Simulation summary

Calculations on iridium monosilicide (P6_3/mmc) with HSE03 yield a density of states within about 0.2 eV of the Fermi energy of 0.293 states/eV per atom and a Fermi velocity averaged over the Fermi surface of 9.976 10⁵ m/s.
With SCAN, we obtain for TiMo7 (P4/mmm) a density of states within about 0.2 eV of the Fermi energy of 0.497 states/eV per atom.
Experimentally, Fe3Si (Fm-3m) has an ordered moment of 1.35 μB (DO3 ordered, for Fe, polarized neutron diffraction). With HSE06, we obtain for D03 triiron silicide a density of states within about 0.2 eV of the Fermi energy of 0.664 states/eV per atom, a spin polarization around the Fermi energy of -65.80 % and a largest local magnetic moment (spin contribution) of 2.899 μB.
Calculations on CaBi2NbO6 (R3) with LDA yield a density of states within about 0.2 eV of the Fermi energy of 0.216 states/eV per atom.
Calculations on PtAuBi2 (P-3m1) with WC yield a density of states within about 0.2 eV of the Fermi energy of 0.452 states/eV per atom and a Fermi velocity averaged over the Fermi surface of 6.577 10⁵ m/s.
Calculations on Eu2O2Te (P-3m1) with LDA (VWN) yield a density of states within about 0.2 eV of the Fermi energy of 2.281 states/eV per atom, a spin polarization around the Fermi energy of 91.30 % and a largest local magnetic moment (spin contribution) of 6.284 μB.
Calculations on Zr4MoN4 (I4/m) (+0.75% biaxial strain in the (001) plane) with PBEsol yield a density of states within about 0.2 eV of the Fermi energy of 0.251 states/eV per atom, a strain-induced change in total energy of 2.589 meV atom⁻¹ and an average in-plane stress (σxx + σyy)/2 (tensile > 0) of 4.449 GPa.
Calculations on Zr4TaC3N2 (R-3m) with PBEsol yield a density of states within about 0.2 eV of the Fermi energy of 0.233 states/eV per atom.
Calculations on La5PSb4 (I4/mmm) (+1.2% biaxial strain in the (001) plane) with r²SCAN yield a density of states within about 0.2 eV of the Fermi energy of 0.069 states/eV per atom, a strain-induced change in total energy of 4.252 meV atom⁻¹ and an average in-plane stress (σxx + σyy)/2 (tensile > 0) of 1.641 GPa.
Calculations on ZrNbRu2Co2 (Imm2) (keeping the TiNbRu2Co2 lattice) with r2SCAN+rVV10 yield a density of states within about 0.2 eV of the Fermi energy of 1.028 states/eV per atom.
Calculations on Nb3Ru (Pm-3n) (under uniaxial strain of -0.5% in the [111] direction) with r²SCAN yield a density of states within about 0.2 eV of the Fermi energy of 0.667 states/eV per atom, a strain-induced change in total energy of 0.213 meV atom⁻¹ and a uniaxial stress σ (positive in tension) of -0.805 GPa.
Calculations on MnAl4 (I4/m) with r²SCAN yield a density of states within about 0.2 eV of the Fermi energy of 0.498 states/eV per atom, a spin polarization around the Fermi energy of -16.50 % and a largest local magnetic moment (spin contribution) of 2.751 μB.